crystal  space group  experiment  method  static εr
ThGeO4  I41/amd  -  PBEsol  14.3
Mg2Zr3O8  P6_3mc  -  PBE  18.4
zinc-blende aluminum nitride  -  AlN (F-43m): static permittivity = 8.07 (film, from the ellipsometric dielectric function)  PBE  8.4
BaSrHfTiO6  I-4  -  PBEsol  87.6